formula & space group & case & expt. & functional & remark & result \\
\hline
chalcopyrite AgAlTe$_2$ & - & (001) in-plane biaxial strain of -0.8% & - & DFT-PBE & - & hole effective mass (harmonic mean over directions) 0.249 m_0; elastic strain energy 0.596 meV/atom; average of the two in-plane principal stresses (tension taken as positive) -0.377 GPa \\
wurtzite GaP & - & (0001) in-plane biaxial strain of -1.5% & unstrained GaP (F-43m): electron mass 0.35 m_e (298 K) & RPBE & - & electron band mass 0.33 m_0 \\
Ba2OI2 & Ibam & - & - & DFT-PBE & - & ΔH$_f$ -2.28 eV per atom \\
Sn$_2$GeSiSe$_8$ & Cmm2 & - & - & DFT-PBE & - & atomic volume 26.9 Å3/atom \\
Pt3Cd3ZnSn & Pmm2 & - & - & PET-OMat-S (machine-learned potential) & - & ΔH$_f$ -0.17 eV per atom \\
PbSb2O6-type CaSb$_2$O$_6$ & - & - & volume 13.27 Å³/atom (294 K, diffraction) & DFT-r2SCAN & - & atomic volume 13.4 Å3/atom \\
Al$_2$Se$_2$ClBr & Pmm2 & +2.4% biaxial (001) strain at constant perpendicular cell length & - & PET-MAD-S 1.6+D3(BJ) (machine-learned potential) & - & elastic strain energy 11.26 meV/atom; average of the two in-plane principal stresses (tension taken as positive) 3.179 GPa \\
YSc4InN6 & Cm & - & - & r²SCAN+rVV10 & - & atomic volume 12.2 Å3/atom \\
2H-GaAs & - & +3% biaxial (0001) strain at constant perpendicular cell length & - & Tersoff (force field) & - & lowest optical phonon frequency at Γ (imaginary shown as negative) 98.98 1/cm \\
ScPb$_2$BiO$_6$ & P4/mmm & - & - & LAK & - & calculated electronic band gap 0.56 eV \\
Mn$_3$Si & I4/mmm & using the Mn$_3$Ga cell parameters & unstrained Mn3Si (Heusler type, Fm-3m): ordered moment 2 μB (for Mn, Mn I site, approximate) & DFT-PBE & - & density of electronic states g(E) within roughly 0.2 eV on either side of the Fermi level 0.571 states/eV per atom; mean Fermi speed 2.846 10⁵ m/s; electron spin polarization in an energy window around E$_F$ -62.91 %; largest on-site spin moment 2.931 Bohr magnetons \\
Li$_2$PdGa & F-43m & - & - & DFT-PBEsol & without LO-TO splitting & highest Γ-point phonon frequency 428 1/cm \\
GaAlP2 & P-4m2 & - & - & RPBE & - & orientationally averaged electronic relative permittivity ε$_r$,∞ 8.907 \\
Al$_4$PAs$_2$Sb & Cm & - & - & DFT-PBEsol & - & mass density 3.601 g/cm³; avg. NN distance r$_{NN}$ 2.437 Å; cell parameter a 13.46 Å; cell parameter along the b axis 4.062 Å; c-axis length 7.031 Å; lattice angle β of the conventional cell 100.0 deg \\
beta-Si3N4 & P63/m & +0.5% biaxial strain in the (10-10) plane & unstrained Si3N4 (amorphous): band gap 5.0 eV (approximate value) & DFT-PBEsol & - & calculated electronic band gap 4.05 eV \\
ReMoO6 & P6/mmm & - & - & DFT-PBEsol & - & cell parameter a 7.357 Å; c-axis length 7.565 Å; mass density 5.312 g/cm³; avg. NN distance r$_{NN}$ 1.883 Å; smallest first-neighbour distance of rhenium 1.867 Å; longest center-to-vertex distance in the Re coordination polyhedron 1.893 Å \\
Sb & Pm-3m & at 1 GPa & Sb (R-3m): bulk modulus 39.7 GPa (298 K, high-pressure X-ray diffraction) & DFT-PBE & - & incompressibility 61 GPa \\
GeBiSbTe4 & - & sheet, +3% uniaxial strain along a shortest lattice vector & - & DFT-PBEsol & - & cell parameter a 4.354 Å; cell parameter along the b axis 7.271 Å; avg. NN distance r$_{NN}$ 2.953 Å; thickness d from the bottommost to the topmost atom 10.94 Å; smallest first-neighbour distance of tellurium 2.786 Å; longest center-to-vertex distance in the Te coordination polyhedron 3.231 Å \\
K4Ni3ZnF12 & Im-3m & - & - & DFT-r2SCAN & - & largest on-site spin moment 1.760 Bohr magnetons \\
ZrTaCoSi$_2$ & I-4m2 & (001) in-plane biaxial strain of -3% & - & DFT-PBE & - & magnetic moment 0.34 μB/atom \\
TiIrBr$_6$ & C2/c & - & - & PBE+D3(BJ) & - & magnetic moment 0.12 μB/atom \\
hcp Sr & - & - & - & PBE+D3 & - & density of electronic states g(E) within roughly 0.2 eV on either side of the Fermi level 1.382 states/eV per atom; mean Fermi speed 2.617 10⁵ m/s \\
NaSn2As2 & R-3m & -1.5% biaxial strain in the (0001) plane & - & DFT-PBEsol & - & density of electronic states g(E) within roughly 0.2 eV on either side of the Fermi level 0.311 states/eV per atom; elastic strain energy 4.198 meV/atom; average of the two in-plane principal stresses (tension taken as positive) -1.747 GPa \\
ordered In$_{0.5}$Ga$_{0.5}$As & Cm & - & - & DFT (LDA) & doubtful & Debye temperature from elastic wave velocities 280.2 K \\
chalcopyrite ZnGeP$_2$ & - & (001) in-plane biaxial strain of -2% & unstrained ZnGeP2 (I-42d): volume 20.05 Å³/atom (diffraction) & DFT-PBE & - & atomic volume 20.1 Å3/atom \\
hexagonal Mo3ReS8 & P-6m2 & ε_[1-100] = -3%, uniaxial & - & PBE+D3(BJ) & - & density of electronic states g(E) within roughly 0.4 eV on either side of the Fermi level 0.240 states/eV per atom; elastic strain energy 9.362 meV/atom; axial stress under uniaxial loading (tensile positive) -6.042 GPa \\
ZrTiSn2Se8 & P2/m & - & - & PBE+D3(BJ) & - & atomic volume 24.3 Å3/atom \\
cubic perovskite PbTiO$_3$ & - & - & - & B3LYP & - & calculated minimum direct band gap 3.124 eV \\
AlInGa2Sb4 & Pm & biaxial ε∥ = +0.8%, (001) plane & - & DFT-PBE & doubtful: the k-mesh, or the interpolation on it, may be too coarse & average of the two in-plane principal stresses (tension taken as positive) 0.641 GPa \\
ordered Al$_{0.5}$Ga$_{1.5}$O$_3$ & Cm & +2% biaxial (010) strain at constant perpendicular cell length & - & DFT-PBE & - & hole effective mass (harmonic mean over directions) 3.635 m_0 \\
SiGe & P-6m2 & -0.8% biaxial strain in the (0001) plane & - & GFN1-xTB (tight binding) & - & elastic strain energy 1.541 meV/atom; average of the two in-plane principal stresses (tension taken as positive) -1.345 GPa \\
AgScO$_2$ & P3m1 & - & - & HSE06+D3(BJ) & - & calculated minimum direct band gap 2.001 eV \\